* rutile GeO2: HSE06@PBE calculated lowest direct bandgap 3.406 eV [expt.: band gap = 4.68 eV (rutile, 10 K, optical absorption)]